[r2SCAN] TiAg (space group Pm-3m, No. 221): bulk modulus K = 116 GPa
[SevenNet-0 (machine-learned potential)] Ca2MoO5 (space group C2): bulk modulus K = 70 GPa
[r2SCAN] CoIn2 (space group Fm-3m, No. 225) (remark: doubtful: a missing or small moment may come from starting with too little spin, or none): bulk modulus K = 97 GPa
[PBEsol] cubic barium titanium oxide: bulk modulus K = 180 GPa; vs experiment: bulk modulus 200 GPa (cubic perovskite)
[MACE-MPA-0 (machine-learned potential)] Mg2ZrRu4Ge (space group P4/mmm): bulk modulus K = 157 GPa
[EAM (force field)] CoNiCu3 (space group Fmm2, No. 42), ordered, space group Fmm2: bulk modulus K = 136 GPa
[PET-MAD-S 1.6 (machine-learned potential)] CsBiTe2 (space group R3m, No. 160): bulk modulus K = 25 GPa
[PET-OMat-S (machine-learned potential)] RuCoCu2Al6 (space group P3m1, No. 156): bulk modulus K = 122 GPa
[PET-OMat-S (machine-learned potential)] UAg2Si2 (space group I4/mmm): bulk modulus K = 103 GPa
[MACE-MPA-0 (machine-learned potential)] Ba5Sb2OTe (space group P4/mmm, No. 123): bulk modulus K = 32 GPa
[PET-MAD-S 1.6 (machine-learned potential)] TaIrP (space group Pnma, No. 62): bulk modulus K = 253 GPa
[r2SCAN] VTi2Si2C5 (space group P3m1, No. 156), with the lattice vectors of NbTi2Si2C5: bulk modulus K = 156 GPa
[PBEsol] Co2LiSi (space group Fm-3m, No. 225), with the lattice vectors of Co2FeSi: bulk modulus K = 132 GPa
[PET-OMat-S (machine-learned potential)] ZrFeCo4 (space group F-43m): bulk modulus K = 154 GPa
[HSE06] CaPt3B (space group P4mm, No. 99): bulk modulus K = 169 GPa
[PET-OMAD-S (machine-learned potential)] Mg4GaSn5 (space group P4/mmm): bulk modulus K = 48 GPa
[rVV10] VWS2Se2 (space group P-3m1, No. 164): bulk modulus K = 52 GPa
[PBEsol] HfTiO4 (space group Cmmm), on the lattice of HfGeO4: bulk modulus K = 271 GPa; vs experiment: HfTiO4 (columbite-type (alpha-PbO2), disordered cations, Pbcn): bulk modulus 147 GPa (ceramic, 300 K, high-pressure x-ray diffraction)
[PBEsol] Ti4NbN4 (space group I4/m): bulk modulus K = 265 GPa
[r2SCAN] CsH3Cu2S2O10 (space group C2/m, No. 12): bulk modulus K = 26 GPa
[PBEsol] Ni2TaAl (space group P4/mmm, No. 123): bulk modulus K = 199 GPa
[SevenNet-0 (machine-learned potential)] Mg3Lu4Al (space group P4/mmm, No. 123): bulk modulus K = 48 GPa
[PET-MAD-S 1.6 (machine-learned potential)] Cu2SiTe3 (space group Cm, No. 8), ordered, space group Cm: bulk modulus K = 55 GPa
[MACE-MPA-0 (machine-learned potential)] MnRu5Ga4 (space group P4/mmm), on the lattice of MnCo5Ga4: bulk modulus K = 399 GPa